First-principles data

Crystal & Space group & System & expt. & Method & Remark & Result \\
\hline
arsenic(III) selenide & C2/m & - & - & an optimally tuned hybrid (PBE-based, with a spin-orbit correction) & - & min. direct gap minus E$_g$ (optimally tuned hybrid DFT) 0.02 eV \\
MnOs & Pm$\bar{3}$m & - & - & r2SCAN & - & maximum local magnetic moment 3.26 Bohr magnetons; volume magnetization μ$_{0M}$ 1.31 T; magnitude of the spin polarization at the Fermi level 81 %; FM stabilisation energy against the most favourable competing order 72 meV per magnetic atom \\
SrZr(PO$_4$)$_2$ & P$\bar{1}$ & - & - & r2SCAN & - & enthalpy of formation -3.06 eV atom⁻¹ \\
Sc$_2$Ni$_2$Si$_3$ & Cmcm & - & - & r2SCAN & - & incompressibility 142 GPa \\
trinickel boride & Pnma & - & density = 8.2 g/cm³ (orthorhombic, theoretical density from lattice) & r2SCAN & - & ρ 8.48 g cm⁻³; E$_{hull}$ (compound itself excluded from the hull) -13 meV atom⁻¹; cohesive energy (E$_{coh}$) 5.28 eV atom⁻¹; density of states at the Fermi level 0.65 per eV per atom \\
diphosphoryl tetrafluoride(211) slab & Pcca & - & - & r²SCAN+rVV10 & - & specific surface energy 0.16 J m-2 \\
In2Ge2O7 & Fd-3m & - & - & derived from the RPA on the volume (on r²SCAN's orbitals) & - & ρ$_{RPA}$ 7.05 g cm⁻³ \\
Ho$_5$Ir$_2$O$_{12}$ & C2/m & - & - & r2SCAN & - & incompressibility 172 GPa \\
Mn6FeZnN2 & P4/mmm & - & - & r²SCAN with spin-orbit coupling, self-consistent & - & self-consistent r2SCAN magnetocrystalline anisotropy constant K -0.50 MJ/m³; magnetocrystalline anisotropy energy per magnetic site in r2SCAN with self-consistent spin-orbit coupling -0.055 meV \\
CaLaGe2 & Amm2 & - & - & r2SCAN & - & atomic volume 25.8 Å³/atom \\
MnIr$_2$Al$_4$ & R$\bar{3}$m & - & - & r²SCAN with spin-orbit coupling in second variation & - & r2SCAN m$_{orb}$ at the site with the largest local moment 0.035 Bohr magnetons \\
ordered MgGeAs$_{0.5}$P$_{1.5}$ & C2 & - & - & AFQMC on cohesion (with the RPA's size correction) & - & cohesive energy from auxiliary-field quantum Monte Carlo 3.47 eV atom⁻¹; relative correlation contribution to the cohesive energy 46.9 % \\
trinickel phosphide & Pm$\bar{3}$m & - & Ni3P (I-4): formation enthalpy = -220 kJ/mol & r2SCAN & - & enthalpy of formation -0.23 eV atom⁻¹ \\
wolframite indium orthoniobate & - & - & - & HSE06 & - & theoretical direct band gap 4.94 eV \\
ScAsTe & P4/nmm & - & - & r2SCAN & the crystal is unstable & negative of the reaction energy for O$_2$ uptake 9.49 eV per molecule \\
Mg6MnO8 & Fm-3m & - & - & r²SCAN+U & - & modulus of rigidity 114 GPa; elastic modulus (E) 274 GPa \\
ScCrGe$_2$ & Pbam & - & - & r2SCAN & - & atomic volume 16.7 Å³/atom \\
BaHgS2 & Pmc21 & (121) surface & - & r²SCAN+rVV10 & - & specific surface energy 0.57 J m-2 \\
TiS & P63/mmc & - & volume = 15.18 Å³/atom (diffraction) & LDA & - & atomic volume 13.9 Å³/atom \\
disilicon dinitride oxide & Cmc2$_1$ & - & - & r2SCAN & - & magnetic moment per atom 0.00 μB/atom \\
Y3Ga5O12 & Ia-3d & - & density = 5.79 g/cm³ (garnet, single crystal, 298 K) & r2SCAN & - & ρ 5.79 g cm⁻³; E$_{hull}$ (compound itself excluded from the hull) -49 meV atom⁻¹; cohesive energy (E$_{coh}$) 5.85 eV atom⁻¹ \\
NbFeB & P$\bar{6}$2m & - & volume = 11.22 Å³/atom (diffraction) & r2SCAN & - & atomic volume 11.1 Å³/atom \\
K3AuGe4 & Pmmn & (110) surface & - & r2SCAN & - & ionization energy 2.12 eV \\
Mg2VN3 & Cmc21 & - & - & r²SCANh & - & theoretical bandgap 2.96 eV \\
Y$_2$Co$_3$P$_4$ & Cmce & - & - & r2SCAN & - & enthalpy of formation -0.87 eV atom⁻¹ \\
ullmannite-type IrSbSe & - & - & - & r2SCAN & - & atomic volume 20.1 Å³/atom \\
LaZnSbO & P4/nmm & - & - & r2SCAN & - & enthalpy of formation -1.95 eV atom⁻¹ \\
Ni3Cu13 & Im-3m & - & - & r2SCAN & - & enthalpy of formation 0.02 eV atom⁻¹ \\
Rb$_6$O$_2$Te & Fm$\bar{3}$m & - & - & r2SCAN & - & enthalpy of formation -1.04 eV atom⁻¹ \\
Ti$_5$RhSb$_2$ & I4/mcm & - & - & r²SCAN+DMFT at 600 K with a fixed double counting, paramagnetic & - & DMFT-calculated electronic gap of the paramagnet 0.0 eV; m*/m$_{band}$ (DMFT) 1.24; DMFT instantaneous local magnetic moment 1.654 Bohr magnetons; DMFT local moment m$_{loc}$ on long timescales 0.24 Bohr magnetons \\
Sc$_3$Ni$_3$Ga(112) slab & Cmcm & nonmagnetic calculation & - & r2SCAN & - & vacuum work function 3.67 eV \\
ordered MgTe$_{0.75}$S$_{0.25}$ & Pmm2 & - & - & AFQMC on cohesion (with the RPA's size correction) & - & cohesive energy from auxiliary-field quantum Monte Carlo 3.27 eV atom⁻¹; relative correlation contribution to the cohesive energy 31 % \\